Computed values

DFT-PBE gives CoPd (P4/mmm) (spins ferromagnetic) a N(E) within ~0.4 eV of E_F of 1.247 states/eV per atom, a spin polarization near the Fermi level of -74.22 % and a max. atomic spin moment m_s of 1.927 μ_B. Experimentally, Co0.5Pd0.5 (alloy, Fm-3m) has an ordered moment of 1.97 μB (for Co, magnetic diffuse neutron scattering).
HSEsol predicts that alpha-aluminum hydride (-2.4% biaxial strain in (0001), no Poisson relaxation) has a computed band gap of 3.4 eV. In the lab, unstrained AlH3 (R-3c) shows an optical gap of 3.72 eV (powder, UV-vis diffuse reflectance absorption edge).
DFT (LDA) gives Be2TaVC2 (No. 187) (remark: doubtful: it includes the strain energy of another functional's geometry) a formation enthalpy of -0.3 eV/atom.
PW91 gives YGa2 (No. 191) a N(E) within ~0.2 eV of E_F of 0.418 states/eV per atom and an average electron speed at the Fermi level of 6.370 10⁵ m/s.
MACE-MPA-0 (machine-learned potential) predicts that Ga2AlInAs3Sb (No. 25) (-1.5% equibiaxial strain in (010)) has an atomic volume of 26 Å³ per atom.
DFT-r2SCAN predicts that a sheet of SnZrS2Te2 (in-plane strain: -0.75%, biaxial) has a N(E) within ~0.2 eV of E_F of 0.259 states/eV per atom.
PET-OMat-S (machine-learned potential) predicts that rutile VO2 (P42/mnm) (remark: doubtful: it relaxed to a cell whose proportions differ from the given one's by over 8%) has an atomic volume of 10 Å³ per atom. Experimentally, it has a volume of 9.77 Å³/atom (diffraction).
DFT-r2SCAN gives HfGeSi2O8 (Pmmm) a computed direct band gap of 2.341 eV.
PBE+D3(BJ) predicts that Hf3S4Se2 (No. 164) has a c44 of 12.75 GPa.
DFT-PBEsol gives Sr2NCl (R-3m) a wavenumber of the lowest-lying optical phonon at the Brillouin zone centre (negative if imaginary) of 108.6 cm⁻¹, an average ε_∞ of 4.831 and a direction-averaged n(0) of 2.198.
HSE06@PBE gives CsPbCl3 (R3m) a computed direct band gap of 2.484 eV.
RPBE gives silver (No. 63) (remark: doubtful: it includes the strain energy of another functional's geometry) an E − E_fcc of 94.66 meV per atom.